Formula & Space group & System & Theory & Remark & Work function [eV] & measured \\
\hline
HfVSi4 & Amm2 & (010) surface, 7.1 Å film & DFT-PBE & - & 4.55 & - \\
Mn2CoNi & P4/mmm & (110) surface, 4.0 Å film & DFT-PBEsol & - & 4.69 & - \\
alpha-Zr & P6$_{3}$/mmc, hexagonal & (0001)-oriented surface, 10.3 Å thick & revPBE & - & 4.04 & Zr (P63/mmc): work function = 4.1 eV (thermionic emission) \\
Co2NiSi6 & P-3m1 & (10-10) surface, 9.8 Å film & DFT-PBE & - & 4.80 & - \\
CoCu & P2/m, monoclinic & (001)-oriented surface, 12.1 Å thick & WC & - & 5.03 & - \\
Rh & - & (111)-oriented slab, around 11 Å in thickness & DFT-PBEsol & - & 5.31 & - \\
Ti$_{2}$Ni$_{2}$GeSi & P2$_{1}$/m, monoclinic & (010)-oriented surface, 3.7 Å thick & DFT (LDA) & - & 4.57 & - \\
B27 TiSi & - & (001)-oriented surface, 7.4 Å thick & DFT (LDA) & - & 4.30 & - \\
ZrNiSi$_{2}$ & Pmn2$_{1}$, orthorhombic & (100)-oriented surface, 3.9 Å thick & DFT-PBEsol & - & 4.37 & - \\
CoAl & P6$_{3}$/mmc, hexagonal & (10$\bar{1}$0)-oriented surface, 7.0 Å thick & DFT-PBEsol & doubtful: the cells may differ in a second way, such as a distortion that only some of them made, so their differences needn't come from the stated change & 4.45 & - \\
BiSbTe$_{3}$ & - & neutral tellurium on the bismuth site in a sheet, 35-atom supercell & PBEsol+D3(BJ) & - & 4.33 & - \\
CsCl-type MgRh & - & (110)-oriented surface, 11.0 Å thick & rVV10 & - & 4.53 & - \\
Ta$_{2}$VC$_{3}$ & Immm, orthorhombic & (001)-oriented surface, 9.2 Å thick & DFT-r2SCAN & - & 3.83 & - \\
TiMo & Cmmm & (010) surface, 9.2 Å film & revPBE & - & 4.01 & - \\
LiTiO2 & I41/amd & (001) surface, 6.3 Å film & DFT-PBEsol & - & 2.35 & - \\
TiPtSi$_{2}$ & Pmn2$_{1}$, orthorhombic & (100)-oriented surface, 5.4 Å thick & DFT-PBEsol & - & 4.49 & - \\
Ge2P2Te & P-3m1 & sheet, 1 layer & DFT (LDA) & - & 4.97 & - \\
ScTaGa$_{2}$As$_{2}$ & F222, orthorhombic & (110)-oriented surface, 4.4 Å thick & revPBE & - & 4.03 & - \\
ordered W$_{0.8}$Mo$_{0.2}$ & Fmmm, orthorhombic & (010)-oriented surface, 8.9 Å thick & DFT-PBEsol & - & 4.91 & - \\
Cu & - & (111)-oriented slab, approximately 8 Å thick, with Co on the outermost Cu sites & DFT-PBE & - & 5.23 & - \\
PdNi & - & (100)-oriented slab, ~13 Å slab cut parallel to the {111} planes of the cubic parent structure & DFT-PBE & - & 5.05 & - \\
IrPtGe2 & Pmc21 & (010) surface, 6.3 Å film & DFT-PBE & - & 4.68 & - \\
Ti$_{5}$Nb & Cm, monoclinic & (010)-oriented surface, 8.5 Å thick & optB88-vdW & - & 3.60 & - \\
IrPtSi$_{2}$ & Pmc2$_{1}$, orthorhombic & (010)-oriented surface, 6.1 Å thick & DFT-PBE & - & 3.81 & - \\
half-Heusler LuNiSb & - & (110)-oriented surface, 6.6 Å thick & DFT-PBEsol & - & 4.03 & - \\
VMoCo$_{2}$Si$_{2}$ & Pmn2$_{1}$, orthorhombic & (100)-oriented surface, 7.1 Å thick & DFT-PBEsol & - & 4.76 & - \\
rock salt ScN & Fm$\bar{3}$m, cubic & (001)-oriented surface, 13.4 Å thick & DFT-PBE & - & 3.57 & - \\
SnSeTe & P3m1 & (11-20) surface, 4.1 Å film & DFT-PBE & - & 4.48 & - \\
NaTiWO$_{4}$ & P3m1, trigonal & 2D slab, 1L nanosheet & PBE+D3(BJ) & doubtful & 6.59 & - \\
ordered W$_{0.5}$Mo$_{0.5}$Si$_{2}$ & Cmme, orthorhombic & (110)-oriented surface, 3.9 Å thick & DFT-PBE & - & 4.92 & - \\
CoNiCu & Imm2, orthorhombic & (100)-oriented surface, 3.7 Å thick & DFT-PBEsol & - & 4.51 & - \\
2H-VTe2 & P63/mmc & sheet, 2 layers & DFT (LDA) & - & 5.30 & VTe2 (P-3m1): work function = 4.7 eV (film, 1 layer, (001) face, 300 K, synchrotron photoemission) \\